First-principles data

At the EV93 level, hexagonal LiO [P63/mmc] shows a calculated widest gap near the Fermi level of 2.864 eV and a calculated gap between filled and empty levels of 2.864 eV. In the lab, it shows an optical gap of 3.0 eV (powder, 295 K, UV/Vis diffuse reflectance). At the r2SCAN level, a Sr substitutional on La (Sr_La) in Cs3LaI6 [P42/m, tetragonal] (site fraction 1/4) shows a calculated widest gap near the Fermi level of 3.560 eV and a calculated gap between filled and empty levels of 0.000 eV. According to HSE06, Ga substituting for Zn in BaZn2B2O6 [P-1] (1 in 6) has a calculated widest gap near the Fermi level of 4.439 eV and a calculated gap between filled and empty levels of 0.000 eV. At the rMS-RPBEl level, RbCN4HO [P-1, triclinic] shows a calculated widest gap near the Fermi level of 4.132 eV and a calculated gap between filled and empty levels of 4.132 eV. At the TPSSh level, a Cl substitutional on F (Cl_F) (next to 1 Zn) in Fr2ZnF4 [I4/mmm, tetragonal] (site fraction 1/20) shows a calculated widest gap near the Fermi level of 5.449 eV and a calculated gap between filled and empty levels of 5.449 eV. At the HSE06 level, Zr3Ni4Bi2Sb2 [Fmm2, orthorhombic] shows a calculated widest gap near the Fermi level of 0.631 eV and a calculated gap between filled and empty levels of 0.631 eV. At the HSE06 level, a Pb substitutional on In (Pb_In) in Li2AgInCl6 [R3, rhombohedral] (site fraction 1/4) shows a calculated widest gap near the Fermi level of 2.976 eV, a calculated gap between filled and empty levels of 0.754 eV, a net spin moment of the cell of 1 μB and a largest spin moment on one atom of 0.201 μB. According to HSE06, a Si substitutional on As (Si_As) in In2AlAs2Sb [I-4m2, tetragonal] (site fraction 1/10) has a calculated widest gap near the Fermi level of 0.699 eV and a calculated gap between filled and empty levels of 0.000 eV. At the B3PW91 level, a Mn substitutional on Al (Mn_Al) (6-fold site) in sillimanite (Al2SiO5) (site fraction 1/8) shows a calculated widest gap near the Fermi level of 3.380 eV, a calculated gap between filled and empty levels of 3.380 eV, a net spin moment of the cell of 4 μB and a largest spin moment on one atom of 3.739 μB. When undoped Al2SiO5 (Pnma) is measured, the band gap is 9.1 eV (single crystal, XPS valence edge plus core-level electron energy loss onset). According to HSE06, MgHOF [Pnma, orthorhombic] has a calculated widest gap near the Fermi level of 6.930 eV and a calculated gap between filled and empty levels of 6.930 eV. According to HSE06, a Pb substitutional on Li (Pb_Li) (site 1 of 2) in wurtz-kesterite Li2ZnGeSe4 (site fraction 1/8) has a calculated widest gap near the Fermi level of 1.776 eV and a calculated gap between filled and empty levels of 0.000 eV. When undoped Li2ZnGeSe4 (monoclinic, Pc) is measured, the band gap is 2.5 eV (approximate value). At the HSE06 level, the neutral Sn vacancy (V_Sn) (site 3 of 3) in HfSn3O8 [Cm, monoclinic] (36 atoms per supercell) shows a calculated widest gap near the Fermi level of 1.869 eV, a calculated gap between filled and empty levels of 1.869 eV, a net spin moment of the cell of 4 μB and a largest spin moment on one atom of 0.894 μB.